First-principles data

At the r2SCAN+SOC level, ordered Hf0.5Zr0.5B [Amm2] shows a calculated band gap of 0.00 eV.
At the DFT-LDA level, silver bismuthate (AgBiO3) [C2/m] shows a volume of 14.7 Å³ per atom. As measured, AgBiO3 (R-3) has a volume of 14.81 Å³/atom (diffraction).
At the DFT (PBEsol) level, Sc3SbGa4O12 [P2] (remark: doubtful: the cell and its end members may not have kept one structure) shows an energy of mixing from ScGaO3 and SbGaO3 in the Pcca structure of 7.032 meV/atom.
At the hybrid DFT (HSE06) level, InAlAsSb [Pmm2] ((100) in-plane biaxial strain of -3.6%, no out-of-plane cell relaxation) shows a calculated smallest direct gap of 1.176 eV.